Within r2SCAN, the (100) surface of Cs2NbCl4I2 [I4/mmm] (11.6 Å film) is found to have a DOS within ~0.2 eV of E_F of 1.156 states/eV per atom. Within HSE06, a neutral Sn vacancy (site 1 of 3) in AuCu4Sn3 [Pmm2] (32-atom cell) is found to have a DOS within ~0.4 eV of E_F of 0.352 states/eV per atom. tetragonal Ni₄La₂P₃(100) surface [I-4m2, no. 119] (7.9 Å film) was studied in PBEsol, where its theoretical band gap equals 0.0 eV. The (11-20) surface of SrCoNi2 [R-3m] (6.0 Å film) was studied in r2SCAN, where its electron work function equals 3.4 eV. A (001) film of Ni₄S (about 10 Å thick, with Cu for the outermost Ni) was studied in r2SCAN, where its DOS within ~0.2 eV of E_F equals 0.797 states/eV per atom. Ca3ZnTa4N4O8 [P-42m] was studied in r2SCAN, where its theoretical band gap equals 1.6 eV. The (110) surface of AuAlS2 [P2/c] (6.3 Å film) was studied in HISS, where its theoretical lowest direct bandgap equals 4.076 eV. Mg substituting for Co in C15 NbCo2 [Fd-3m] (1 in 16) was studied in PET-OMat-S (machine-learned potential), where its substitutional energy equals 1.2 eV. A (11-20) film of RuMoGe (about 8 Å thick (on the ordered crystal's own axes)) was studied in PBEsol, where its cell length a equals 2.790 Å, its b lattice parameter equals 7.295 Å, its nearest-neighbor distance averaged over all atoms equals 2.498 Å and its separation of the outermost nuclei along the surface normal equals 6.774 Å. hexagonal SnMn₃ [P6₃/mmc, no. 194] was studied in PBEsol, where its volume equals 13 Å³ per atom. Within PET-MAD-S 1.6 (machine-learned potential), rhombohedral Cd₃BeTeSe₃ [R3m, no. 160] is found to have a G_Hill of 20.02 GPa, a VRH-averaged elastic modulus E of 53.01 GPa, a highest Γ-point phonon frequency of the simulation cell of 415.6 cm^-1, a mixing energy relative to BeCd₃Se₄ and BeCd₃Te₄ in the P-43m structure of 15.62 meV/atom, a Poisson's ratio (Voigt–Reuss–Hill average) of 0.324 and a longitudinal wave speed c_L in a polycrystal of 3.743 km s⁻¹. Within r2SCAN, the neutral Br self-interstitial in tetragonal SrClBr [P4/nmm, no. 129] (24-atom cell, from the pure elements) is found to have a formation energy of 1.5 eV. Within LDA, YScAgCu [P4mm] is found to have a DOS within ~0.2 eV of E_F of 0.762 states/eV per atom and an avg. Fermi velocity v_F of 3.622 10⁵ m/s. Within PET-OMat-S (machine-learned potential), Nb3MoCo8 [P3m1] is found to have a G_Hill of 93.83 GPa, a VRH-averaged elastic modulus E of 242.6 GPa, a C11 of 350.4 GPa, a C12 of 129.9 GPa, a C13 of 120.9 GPa and a C33 of 316.0 GPa. Within r2SCAN, monoclinic Ni₂Co₅(001) surface [C2/m, no. 12] (10.8 Å film) is found to have a magnetization M of 1.6 μB/atom. Si on the Al site in AlTa₂C MAX phase [P6₃/mmc, no. 194] (1 in 8) was studied in r2SCAN, where its DOS within ~0.4 eV of E_F equals 0.321 states/eV per atom. Within LDA, Sc4SbTe2S2 [C2/m] is found to have a DOS within ~0.4 eV of E_F of 0.350 states/eV per atom. Within r²SCAN+rVV10, LaNiBi [F-43m] is found to have a ΔH_f of -0.8 eV atom⁻¹. cubic Mo₃Sb [Pm-3n, no. 223] was studied in SG4, where its ΔH_f equals 0.0 eV atom⁻¹. orthorhombic AuAgBaF₁₂ [Pmm2, no. 25] was studied in rev-vdW-DF2 (remark: doubtful: the cell and its end members may not have kept one structure), where its mixing energy relative to BaAu₂F₁₂ and BaAg₂F₁₂ in the P-4m2 structure equals -0.572 meV/atom. The neutral Al self-interstitial in monoclinic AlGa₂P₃ [Cm, no. 8] (36-atom cell) was studied in HSE06, where its theoretical widest gap in the density of states around E_F equals 1.266 eV and its theoretical energy separation between the highest filled and lowest empty states equals 0.000 eV. Within r2SCAN, rhombohedral CdMgSTe [R3m, no. 160] is found to have a volume of 29 Å³ per atom. MnAl2O4 spinel [Fd-3m] was studied in PBEsol (remark: not the ground state; doubtful: two programs disagree under PBEsol), where its B_0 equals 195 GPa. When it is measured, the bulk modulus is 200 GPa (single crystal, Brillouin scattering). trigonal ZnSrLiF₆ [P312, no. 149] was studied in HSE12s, where its DOS within ~0.2 eV of E_F equals 0.955 states/eV per atom. Within PBEsol, tetragonal CuPd₂Hf [P4/mmm, no. 123] is found to have a C13 of 116.9 GPa, a C33 of 337.4 GPa, a C44 of 66.20 GPa and a Poisson's ratio (Voigt–Reuss–Hill average) of 0.348. Within PBEsol, As on the S site (site 4 of 4) in monoclinic SnPb₂S₂Se [Pm, no. 6] (1 in 8) is found to have a theoretical energy separation between the highest filled and lowest empty states of 0.000 eV. Within PBEsol, monoclinic MnMo₂V₆(001) surface [C2/m, no. 12] (6.3 Å film) is found to have an E_surf of 3.4 J/m^2. Hg substituting for In in InAlB4N6 [P3m1] (1 in 4) was studied in r2SCAN, where its cell length a equals 2.780 Å, its cell length c equals 14.34 Å, its average bond length at the dopant site (4 nearest neighbors) equals 2.146 Å and its relative change in volume per atom equals -0.626 %. Within r2SCAN, a (001) film of Ru₆V₅Mg (about 13 Å thick ({110} on the underlying cubic axes)) is found to have an electron work function of 4.9 eV. rhombohedral VBaF₆ [R-3m, no. 166] was studied in HSE06, where its cell length a equals 7.442 Å, its cell length c equals 7.177 Å, its density equals 4.374 g/cm3, its nearest-neighbor distance averaged over all atoms equals 1.959 Å and its minimum distance between any two atoms equals 1.837 Å. hexagonal RuZr₆Se₂ [P-62m, no. 189] was studied in PET-OMat-S (machine-learned potential), where its G_Hill equals 52.73 GPa, its VRH-averaged elastic modulus E equals 137.1 GPa, its C11 equals 178.0 GPa, its C12 equals 76.34 GPa, its C13 equals 87.12 GPa and its C33 equals 171.5 GPa. tetragonal Ni₂HfSi₂(100) surface [I4/mmm, no. 139] (7.4 Å film) was studied in r2SCAN, where its nearest-neighbor distance averaged over all atoms equals 2.336 Å, its slab thickness d between the centres of the outermost atoms equals 6.018 Å and its minimum distance between any two atoms equals 2.211 Å.